Computed values

At the DFT-r2SCAN level, CdZn3SeTe3 (space group No. 38) ((010)-plane biaxial strain: +1%) shows an average volume per atom of 29.0 A^3/atom. At the PET-OMat-S (machine-learned potential) level, Sc3In2Al2N7 (space group No. 166) ((0001)-plane biaxial strain: -2%) shows an average volume per atom of 10.7 A^3/atom. At the SevenNet-0 (machine-learned potential) level, TlGa3Al2N6 (space group No. 156) shows an average volume per atom of 12.3 A^3/atom. According to DFT-r2SCAN, hexagonal LiO ((11-20)-plane biaxial strain: -1%) has an average volume per atom of 7.8 A^3/atom. As measured, unstrained LiO (P63/mmc) has a volume of 8.37 Å³/atom (diffraction). According to DFT-r2SCAN, LiLaSe2 (space group R-3m) has an average volume per atom of 26.0 A^3/atom. According to DFT-PBEsol, ScSbSe (space group No. 129) (uniaxial strain ε = +3% along [001]) has an average volume per atom of 23.7 A^3/atom. At the DFT-PBEsol level, Sc2SnGeO7 (space group No. 8) shows an average volume per atom of 13.3 A^3/atom. According to DFT-r2SCAN, CsC (space group No. 189) has an average volume per atom of 31.9 A^3/atom. At the r2SCAN+rVV10 level, Mn2AsPSe8 (space group No. 2) shows an average volume per atom of 21.8 A^3/atom. According to EAM (force field), L10 AuPd (remark: doubtful: it relaxed to a cell whose proportions differ from the given one's by over 8%) has an average volume per atom of 16.1 A^3/atom. According to DFT-HSE06, TiTaRuAl3 (space group No. 38) has an average volume per atom of 15.2 A^3/atom. According to PBEsol+U, CaLaPd2Sb2 (space group No. 164) has an average volume per atom of 24.0 A^3/atom.